Simulation summary

Q: What does PBEsol give for LaBiS2Cl2 (R3m, #160) (P = 6 GPa)?
A: The V/N is 23.7 Å3/atom.

Q: What does revPBE+D3(BJ) give for GaBNP (P-6m2) (+0.8% uniaxial strain along [11-20]) (remark: doubtful: the gap is so narrow that the bands may be crossed or inverted)?
A: The calculated band gap is 0.05 eV.

Task: estimate the optB88-vdW result for a 2D slab of CoCrS2I2 (keeping the CoCrS2Br2 lattice).
Answer: D(E) averaged from about 0.2 eV below to about 0.2 eV above EF 0.393 states/eV per atom, spin polarisation of the electronic states near the Fermi level 15.70 % and maximum spin magnetic moment on a single atom 2.942 Bohr magnetons

Q: What does PBE give for CrMnAl24 intermetallic (C2/m, #12)?
A: The magnetic moment is 0.00 Bohr magnetons per atom.

Task: estimate the WC result for SnHfSi2O8 (Cm, #8) (remark: doubtful: it includes the strain energy of another functional's geometry).
Answer: relative energy vs. the Pm ordering with 22% heteroatomic pairs 0.639 meV atom⁻¹

Q: What does PBEsol give for the iridium nickel germanide IrNiGe2 (Pmn2_1, #31)?
A: The D(E) averaged from about 0.2 eV below to about 0.2 eV above EF is 0.186 states/eV per atom.

Q: What does PBEsol give for the hafnium tantalum germanide HfTa2Ge6 (C222, #21) (-2% (100) biaxial strain)?
A: The D(E) averaged from about 0.2 eV below to about 0.2 eV above EF is 0.245 states/eV per atom, the energy relative to the unstrained structure is 17.53 meV atom⁻¹ and the avg. in-plane stress (+ = tension) is -8.810 GPa.

Q: What does LDA give for carobbiite (potassium fluoride) (+1.6% (001) biaxial strain)?
A: The V/N is 17.6 Å3/atom.
In the lab, unstrained KF (Fm-3m) shows a volume of 19.11 Å³/atom (diffraction).

Task: estimate the MACE-MPA-0 (machine-learned potential) result for Si2N2O (Cmc21) (+1% biaxial strain in the (100) plane).
Answer: energy relative to the unstrained structure 2.128 meV atom⁻¹ and avg. in-plane stress (+ = tension) 2.792 GPa

Task: estimate the PBEsol result for Ga7P3Sb4 (R3m, #160) (uniaxially strained by +2% along [0001], zero transverse strain).
Answer: energy relative to the unstrained structure 3.632 meV atom⁻¹ and longitudinal stress in uniaxial tension (+) or compression (−) 2.469 GPa

Task: estimate the HSE06 result for GeZr2O6 (Immm, #71).
Answer: calculated minimum direct energy gap 2.314 eV

Task: estimate the PBEsol result for WNbSi2 (Pmc21).
Answer: E_form -0.34 eV per atom

Task: estimate the PBE result for Co3Sn2Se2 (R-3m) (on the lattice of Co3Sn2S2).
Answer: magnetic moment 0.11 Bohr magnetons per atom

Task: estimate the PET-OMat-S (machine-learned potential) result for TiW2CN2 (P-6m2, #187).
Answer: G_Hill 233.3 GPa, isotropic Young's modulus in the Voigt–Reuss–Hill (VRH) scheme 567.1 GPa, second-order elastic constant C11 652.9 GPa, second-order elastic constant C12 184.2 GPa, second-order elastic constant C13 139.3 GPa and second-order elastic constant C33 762.1 GPa

Task: estimate the PBE result for Ag2PbGeO4 (P-3m1, #164) (P = 4 GPa).
Answer: V/N 15.6 Å3/atom

Q: What does r2SCAN+D3(BJ)-ATM give for CdCl2 (R-3m) (remark: without LO-TO splitting)?
A: The ω_max(Γ) is 230 cm-1.

Q: What does PBE give for the indium aluminum arsenide In2AlAs3 (I-4m2, #119)?
A: The lowest q = 0 optical phonon frequency ν_opt (minus sign if imaginary) is 51.07 cm-1.

Task: estimate the r2SCAN result for SrPd2AsGe (I4mm, #107).
Answer: density 7.502 g/cm^3, ⟨dNN⟩ 2.692 Å, unit-cell edge length a 4.392 Å, unit-cell edge length c 10.28 Å and mean distance between the germanium site and the 5 closest atoms 2.528 Å

Q: What does r2SCAN+D3(BJ) give for TiSnSe4 (P2/m)?
A: The V/N is 24.2 Å3/atom.

Task: estimate the PBE result for In2GaAl2P5 (Cm) (-1% biaxial strain in the (001) plane) (remark: doubtful).
Answer: electron effective mass 0.13 m0

Q: What does PBEsol give for ZrTi2FeNi2 (P21/m)?
A: The distance from iron to the closest atom in its first coordination shell is 2.520 Å and the longest center-to-vertex distance in the Fe coordination polyhedron is 2.995 Å.

Task: estimate the PBE result for beta-K2CO3 (C2/c) (remark: doubtful).
Answer: reciprocal of the direction-averaged inverse hole effective mass 4.405 m0

Q: What does PBEsol give for delta2-molybdenum mononitride?
A: The V/N is 9.8 Å3/atom.
In experiments on MoN (P63mc), the volume is 10.01 Å³/atom (diffraction).

Q: What does PBE+D3(BJ) give for Ga4TeSe2S (P3m1) (+1% uniaxial strain along [11-20], other dimensions held)?
A: The ⟨dNN⟩ is 2.474 Å, the distance from gallium to the closest atom in its first coordination shell is 2.420 Å and the longest center-to-vertex distance in the Ga coordination polyhedron is 2.616 Å.